{"compound": "ordered Na₀.₅Li₀.₅B₆C", "space_group": "Imma, no. 74", "method": "r²SCAN", "volume [Å³/atom]": 7.2}
{"compound": "SrCaPb2O6", "space_group": "R3", "method": "r²SCAN", "volume [Å³/atom]": 15.1}
{"compound": "ordered HfTe₀.₅S₁.₅", "space_group": "P3̄m1, no. 164", "method": "r2SCAN+rVV10", "volume [Å³/atom]": 25.0}
{"compound": "Na2Ti4Nb4VN11", "space_group": "R-3m", "method": "LDA", "volume [Å³/atom]": 10.0}
{"compound": "Ge₃Se₄", "space_group": "C2/m, no. 12", "method": "r2SCAN+rVV10", "volume [Å³/atom]": 22.6}
{"compound": "HfMo6S8", "space_group": "R-3", "method": "r²SCAN", "volume [Å³/atom]": 17.4}
{"compound": "O₄SnW", "space_group": "P2₁/c, no. 14", "method": "r²SCAN", "volume [Å³/atom]": 14.6, "observed": "O4SnW (Pnna): volume 13.65 Å³/atom (diffraction)"}
{"compound": "OSb₆Se₂Sn₉", "space_group": "P31m, no. 157", "method": "r²SCAN", "volume [Å³/atom]": 32.0}
{"compound": "ordered CaTe₀.₅Se₀.₅", "space_group": "Fd3̄m, no. 227", "method": "r2SCAN+rVV10", "volume [Å³/atom]": 28.8}
{"compound": "Na₂O₂₄Sr₁₀Zn₁₂", "space_group": "P1, no. 1", "method": "r²SCAN", "volume [Å³/atom]": 13.7}
{"compound": "Ag₂KPaTe₄", "space_group": "C2/m, no. 12", "method": "r²SCAN", "volume [Å³/atom]": 33.4}
{"compound": "Cu₂Ge₃La₆Ni", "space_group": "P2₁/m, no. 11", "method": "r²SCAN", "volume [Å³/atom]": 26.1}
{"compound": "AgLi₂Sb", "space_group": "F4̄3m, no. 216", "method": "r2SCAN+rVV10", "volume [Å³/atom]": 17.9, "observed": "volume 17.83 Å³/atom (diffraction)"}
{"compound": "Ga₂P₄SnZn", "space_group": "I4̄2m, no. 121", "method": "HSE06", "volume [Å³/atom]": 21.6}
{"compound": "ErNdNi", "space_group": "Cmcm, no. 63", "method": "r²SCAN", "volume [Å³/atom]": 24.6}
{"compound": "Cr₃S₆Ti", "space_group": "P3̄1c, no. 163", "method": "r²SCAN", "volume [Å³/atom]": 17.9}